crystal, symmetry, system, lab value, method, remark, result
GaAl₄As₅, Cm, -, -, PBEsol, -, directionally averaged hole effective mass (harmonic mean) 0.204 m₀
Ga₃PAsSb(112̄0) surface, P3m1, 8.2 Å film, -, LDA, -, "computed direct gap E_g,dir 1.132 eV"
Al₃GaN₄, P4̄3m, -, -, PBE, -, static dielectric constant κ 9.1
Se₇S, Cm, -, -, PBE+D3(BJ), -, enthalpy of formation 0.11 eV per atom
orthorhombic NiGe, Pnma, -, -, PBE, -, density of electronic states g(E) within roughly 0.2 eV on either side of the Fermi level 0.296 states/eV per atom
Mg4CdS5, I-4m2, -, -, PW91, doubtful, directionally averaged hole effective mass (harmonic mean) 0.754 m₀
NbAs₂(010) surface, C2/m, 6.8 Å film, -, PBEsol, -, E_vac − E_F 4.39 eV
ZnCd3S4, Cm, "neutral S vacancy (site 1 of 4), 32-atom cell", -, mBJ, -, computed widest band gap in the vicinity of the Fermi level 2.086 eV; computed HOMO-LUMO energy gap ΔE_HL 2.086 eV
BaSrIn₂O₅, Cc, "substitutional lead impurity at the barium site, 1 in 4", -, PBE, doubtful, ΔE_sub 3.76 eV
CrCl₃, -, "substitutional magnesium impurity at the chromium site in a sheet, 1 in 8", -, MACE-MPA-0 (machine-learned potential), -, ΔE_sub -1.61 eV
RhO2, P42/mnm, "(110) surface, 6.3 Å film", -, r2SCAN, -, E_vac − E_F 6.64 eV
Mo₃Se₄, R3̄m, "two-dimensional (2D) nanosheet, 1 layer", -, PBE+D3(BJ), -, avg. NN distance r_NN 2.535 Å; distance between the outermost atomic planes 11.37 Å; cell parameter a 3.124 Å
rock-salt VC(001) surface, Fm3̄m, 10.3 Å film, VC (Fm-3m): mean surface energy 1.35 J/m², r2SCAN, -, surface energy 1.38 J m⁻²
graphite (C), P6₃/mmc, "two-dimensional (2D) nanosheet, 2 layers", "C (P63/mmc): work function 4.8 eV (film, 7 layers, Kelvin probe force microscopy in ultra-high vacuum)", r²SCAN+rVV10, doubtful, E_vac − E_F 4.37 eV
rhombohedral NaAsF6, R-3, "Mo substituting for As, 1 in 4", -, r²SCAN+rVV10, -, net magnetic moment of the simulation cell (spin only) 1 Bohr magnetons; largest atomic spin magnetic moment 0.868 Bohr magnetons
low quartz (SiO₂), -, -, "formation enthalpy -910.94 kJ/mol (alpha, 298 K)", LDA, -, enthalpy of formation -3.06 eV per atom
CoFe, -, "(110) film, about 8 Å thick, with Pt for the outermost Fe", -, PBE, -, density of electronic states g(E) within roughly 0.2 eV on either side of the Fermi level 1.017 states/eV per atom; DOS spin polarization near E_F -66.27 %; largest atomic spin magnetic moment 2.821 Bohr magnetons
MgZnO2, R-3m, "Al substituting for Zn, 1 in 8", -, PBEsol, -, ΔE_sub -1.60 eV
GaAl₃PAs₃(112̄0) surface, R3m, 10.0 Å film, -, HSE06, -, "computed direct gap E_g,dir 1.916 eV"
Al₂PAs, R3m, "substitutional magnesium impurity at the aluminum site (next to 1 As and 3 P), 1 in 14", -, PBEsol, -, computed widest band gap in the vicinity of the Fermi level 1.322 eV; computed HOMO-LUMO energy gap ΔE_HL 0.000 eV
Si2AsP, -, "neutral P-on-As antisite (site 2 of 3) in a sheet, 36-atom cell", -, LDA, doubtful, electron affinity χ 4.17 eV
rock-salt YAs(001) surface, -, 5.8 Å film, -, PBE, -, surface energy 0.65 J m⁻²
MnFeNi₂(100) surface, I4̄m2, 7.1 Å film, -, LDA, -, E_vac − E_F 4.24 eV
thenardite-type Ag₂SO₄(010) surface, -, 14.2 Å film, -, PBEsol, -, electron affinity χ 4.92 eV
YSc2N3, C2/m, "C substituting for N (site 3 of 4), 1 in 12", -, MACE-MPA-0 (machine-learned potential), -, ΔE_sub 3.41 eV
Sn2SSe, R-3m, "(11-20) surface, 6.2 Å film", -, PBEsol, -, computed bandgap 0.00 eV
Al₄HfZrC₅, R3m, "substitutional nitrogen impurity at the carbon site (site 4 of 5), 20% N", -, PBEsol, -, cell parameter a 3.304 Å; unit cell dimension c 40.15 Å; avg. dopant–NN distance (5 neighbors) 2.044 Å; ΔV/V (per-atom volumes) -2.502 %
Sn₂GeSiO₈, Cmmm, "substitutional bismuth impurity at the tin site, 1 in 4", -, HSEsol, doubtful, net magnetic moment of the simulation cell (spin only) 0.000 Bohr magnetons; largest atomic spin magnetic moment 0.000 Bohr magnetons
InGa₃N₄, P3m1, "neutral indium vacancy, 32-atom cell", "InGa3N4 (alloy, P63mc): band gap 2.55 eV (film, 105 nm, 295 K, optical transmission)", HSEsol, doubtful, computed widest band gap in the vicinity of the Fermi level 0.722 eV; net magnetic moment of the simulation cell (spin only) 3 Bohr magnetons
Ni, -, "(0001) film, about 12 Å thick, with Au for the outermost Ni", -, PBEsol, -, net spin moment 0.39 Bohr magnetons per atom
Pb₄Si₄C₅Ge₃, Pm, -, -, MACE-MPA-0 (machine-learned potential), -, incompressibility 63 GPa
TiNiSi4, R-3m, "(11-20) surface, 3.6 Å film", -, LDA, -, E_vac − E_F 4.42 eV